Calculated properties

Q: What does r2SCAN+rVV10 give for tetragonal CdP2?
A: The average volume per atom is 23.1 Å3/atom.
Experiment gives CdP2 (P43212) a volume of 23.04 Å³/atom (diffraction).

Task: estimate the r2SCAN+D4 result for brownmillerite Fe2Ca2O5.
Answer: calculated band-gap energy 1.24 eV